First-principles data

## trigonal CaLa4Ti4O15 [P-3c1, #165]
r2SCAN results
bulk modulus B0: 171 GPa

## hexagonal Li5Pt [P6/mmm, #191]
r2SCAN results
bulk modulus B0: 34 GPa

## titanium(IV) oxide-II
r2SCAN results
bulk modulus B0: 229 GPa
measured: bulk modulus = 206 GPa (quasi-hydrostatic compression in a laser-heated diamond anvil cell)

## orthorhombic LuCuB4 [Cmmm, #65]
r2SCAN results
bulk modulus B0: 191 GPa

## orthorhombic MgNiGa [Imma, #74]
r2SCAN results
bulk modulus B0: 111 GPa

## tetragonal SrMg2WN4 [I-42m, #121]
r2SCAN results
bulk modulus B0: 106 GPa

## rhombohedral LuSF [R-3m, #166]
r2SCAN results
bulk modulus B0: 91 GPa

## rhombohedral CeP2O7 [R-3, #148], spin polarisation off
r2SCAN results
bulk modulus B0: 23 GPa

## tetragonal CsRb(N3)2 [P4/mcc, #124]
r2SCAN results
bulk modulus B0: 19 GPa

## Pb2OF2 [P42/nmc]
r2SCAN results
bulk modulus B0: 34 GPa

## monoclinic As4SeS4 [C2/c, #15]
r2SCAN+rVV10 results
bulk modulus B0: 15 GPa

## body-centered orthorhombic beryllium dihydride
r2SCAN results
bulk modulus B0: 27 GPa

## Li2Ge2O5 [P4/nmm]
r2SCAN results
bulk modulus B0: 115 GPa

## rhombohedral RbBrF2 [R-3m, #166]
r2SCAN+rVV10 results
bulk modulus B0: 26 GPa

## monoclinic Zn2(NH2)Cl3 [C2, #5]
r2SCAN+rVV10 results
bulk modulus B0: 22 GPa

## tetragonal Sr2ZnN2 [I4/mmm, #139]
r2SCAN+rVV10 results
bulk modulus B0: 75 GPa